At the rVV10 level, trigonal Sn₂TeS₆ (P-31m) shows a ΔH_f of -0.34 eV per atom.
At the rMS-RPBEl level, tetragonal Sc₂ZrTiAu₈ (I4/mmm) shows a mean density of states in a window of roughly ±0.4 eV centred on E_F of 0.364 states/eV per atom, a spin polarization near the Fermi level of 20.10 % and a highest spin magnetic moment among all atomic sites of 0.735 μB.
At the HISS level, rhombohedral Sn₃Si₄C₃ (R3m) (ε_biax = +1% in the (0001) plane) shows a calculated energy band gap of 0.00 eV.
At the DFT (LDA) level, K2AlGaTe4 (I-42m) shows a ΔH_f of -0.78 eV per atom.
At the r²SCAN+rVV10 level, YGa3N4 (I-42m) shows a ΔH_f of -0.85 eV per atom.
According to hybrid DFT (HSE06), orthorhombic NbAu₅ (Cmmm) has a lowest ω_opt(Γ) (< 0 if imaginary) of 57.11 cm⁻¹.
According to hybrid DFT (HSE06), cubic TiNbZn₄ (F-43m) has a mean density of states in a window of roughly ±0.2 eV centred on E_F of 0.706 states/eV per atom.
At the DFT (PBEsol) level, monoclinic CuPtAg₄ (C2/m) shows a ΔH_f of 0.04 eV per atom.
At the DFT (PBEsol) level, rhombohedral CsInO₂ (R-3m) shows an effective mass of electrons of 0.28 m_e.
According to DFT (LDA), orthorhombic Fe₅Ga (Cmmm) (remark: doubtful: it includes the strain energy of another functional's geometry) has a ΔH_f of 0.01 eV per atom.
At the DFT (r2SCAN) level, rhombohedral Al₆BAs₇ (R3m) shows an a of 3.936 Å, a c-axis length of 67.79 Å, a D_calc of 3.818 g/cm3 and an average distance from each atom to its closest neighbor of 2.374 Å.
At the DFT (PBEsol) level, Ag2Te (Cmcm) (remark: without LO-TO splitting) shows a highest-frequency Γ mode without LO–TO splitting of 202 cm⁻¹.
At the hybrid DFT (HSE06) level, cubic LuNbAl₄ (F-43m) (remark: without LO-TO splitting) shows a highest-frequency Γ mode without LO–TO splitting of 490 cm⁻¹.
According to PET-MAD-S 1.6 (machine-learned potential), tetragonal MgTaN₂ (I4₁/amd) has an average volume per atom of 10.2 Å^3/atom.
At the vdW-DF2 level, orthorhombic Ir₅Pt (Cmmm) (ε_biax = +2% in the (001) plane) shows a mean density of states in a window of roughly ±0.2 eV centred on E_F of 1.343 states/eV per atom, an E(ε) − E(0) of 15.41 meV/atom and a mean in-plane stress σ_∥ (positive = tensile) of 7.366 GPa.
According to DFT (r2SCAN), trigonal RbLi₂ScAs₂ (P-3m1) has a ΔH_f of -0.98 eV per atom.
According to DFT (PBEsol), NaYW2O8 (I-4) (remark: doubtful) has an orientationally averaged effective hole mass (harmonic average) of 2.150 m_e.
According to DSH, BaMgO2 (P3121) has a calculated energy band gap of 6.28 eV.
At the DFT (PBEsol) level, AgTaO3 (C2/m) (+1.6% biaxial strain in the (010) plane, other dimensions held) shows a static relative permittivity of 13.8. Experiment gives unstrained AgTaO3 (R3c) a static permittivity of 150 (powder, dielectric measurement at 1 MHz).
According to DFT (PBEsol), monoclinic Ta₂Nb₄Mo₅W (Cm) has a bulk modulus of 240 GPa.
At the DFT (PBEsol) level, tetragonal Li₂ZnSiS₄ (I-42m) shows a Debye temperature derived from elastic moduli of 358.8 K.
At the MACE-MPA-0 (machine-learned potential) level, tetragonal AgRh₂Si (P4/mmm) shows a ΔH_f of -0.47 eV per atom.
According to DFT (r2SCAN), tetragonal FeMn₄ (I4/m) (pressure: 8 GPa) has a mean density of states in a window of roughly ±0.4 eV centred on E_F of 0.847 states/eV per atom, a highest Γ-point phonon frequency of the simulation cell of 313.1 cm⁻¹ and a highest spin magnetic moment among all atomic sites of 3.218 μB.
At the DFT (r2SCAN) level, cubic Cd₄LaY (F-43m) shows an average volume per atom of 25.0 Å^3/atom.
According to rSCAN, tetragonal La₂RhGa (P4/mmm) has a mean density of states in a window of roughly ±0.2 eV centred on E_F of 0.767 states/eV per atom and an avg. Fermi velocity v_F of 4.174 10⁵ m/s.
At the r²SCAN+D3(BJ) level, orthorhombic SrCdCu₄O₆ (Pmm2) shows a mean density of states in a window of roughly ±0.4 eV centred on E_F of 0.289 states/eV per atom.
At the HSE06+D3(BJ) level, trigonal Hf₂TiTe₆ (P-3m1) (ε_biax = +1% in the (0001) plane) shows a mean density of states in a window of roughly ±0.2 eV centred on E_F of 0.230 states/eV per atom, an E(ε) − E(0) of 1.738 meV/atom and a mean in-plane stress σ_∥ (positive = tensile) of 0.994 GPa.
According to DFT (PBEsol), Ag2O3 (Fdd2) (-1.5% uniaxial strain along [001]) (remark: without LO-TO splitting) has a highest-frequency Γ mode without LO–TO splitting of 577 cm⁻¹.
At the SevenNet-0+D3(BJ) (machine-learned potential) level, orthorhombic Al₂O₃ (Pnma) (remark: doubtful: the cells may differ in a second way, such as a distortion that only some of them made, so their differences needn't come from the stated change) shows an average volume per atom of 10.5 Å^3/atom. In the lab, Al2O3 (R-3c) shows a volume of 8.47 Å³/atom (diffraction).
At the PET-MAD-S 1.6+D3(BJ) (machine-learned potential) level, tetragonal BaMgNF (P4/nmm) shows a bulk modulus of 67 GPa.
According to r²SCAN+rVV10, monoclinic HgAl₂Se₂Te₂ (C2) (remark: doubtful) has an effective mass of electrons of 0.21 m_e.
At the PET-MAD-S 1.6 (machine-learned potential) level, tetragonal Y₂NbVO₈ (I-4m2) shows a polycrystalline transverse sound velocity of 3.270 km/s and a Debye temperature derived from elastic moduli of 454.0 K.